Computed values

SevenNet-0 (machine-learned potential) run on cubic perovskite BaRuO3 (Pm-3m), +2% [111] uniaxial strain finished: average volume per atom = 13.6 Å3/atom; vs experiment: unstrained BaRuO3 (R-3m): volume = 13.78 Å³/atom (diffraction)
PET-OMat-S (machine-learned potential) run on LaGa2 (P6/mmm) finished: average volume per atom = 24.1 Å3/atom; vs experiment: volume = 23.71 Å³/atom (diffraction)
DFT (PBE) run on rocksalt ZrN, biaxial ε∥ = +3%, (001) plane (remark: without LO-TO splitting) finished: highest Γ-point phonon frequency = 495 cm⁻¹
DFT-LDA run on SnO2 (P42/mnm), with the lattice vectors of TiO2 (remark: without LO-TO splitting) finished: highest Γ-point phonon frequency = 976 cm⁻¹; vs experiment: unstrained SnO2 (rutile, P42/mnm): highest zone-centre phonon = 776 cm⁻¹ (single crystal, B2g, Raman)
DFT (PBE) run on HfZrGe2O8 (I-4), +1% strain along [110], no Poisson relaxation finished: total energy per atom referenced to zero strain = 1.054 meV atom⁻¹, applied uniaxial stress (σ > 0 for tension) = 3.655 GPa
DFT (r2SCAN) run on SiO2 (Fddd), +1% biaxial (001) strain at constant perpendicular cell length finished: average electron effective mass = 0.51 m_e; vs experiment: SiO2 (amorphous): electron mass = 0.5 m_e (film, tunnelling effective mass, thermally grown thin oxide, Fowler-Nordheim tunnelling)
DFT (PBE) run on ZnIn6SiN8 (P3m1) finished: crystal density = 6.412 g cm⁻³, mean nearest-neighbour (NN) spacing = 1.991 Å, length of lattice vector a = 6.919 Å, length of lattice vector c = 5.588 Å, avg. NN distance at the Si site (4 neighbors) = 1.803 Å
optB86b-vdW run on VTi3Si8 (Amm2) finished: theoretical band gap = 0.00 eV
HSE06@PBE run on fluorite-type SrCl2 (Fm-3m) finished: theoretical lowest direct band-gap energy E_dir = 6.826 eV; vs experiment: band gap = 7.5 eV
PBE+D3(BJ) run on LiCaMg2 (P4/mmm) (remark: doubtful) finished: average DOS within approximately ±0.2 eV of the Fermi level = 0.551 states/eV per atom
DFT (r2SCAN) run on ZnInAlO4 (Imma), -1.5% uniaxial strain along [010] finished: theoretical band gap = 2.87 eV
DFT (PBE) run on CdSnO3 (R32), biaxial ε∥ = +1.5%, (11-20) plane finished: average electron effective mass = 0.14 m_e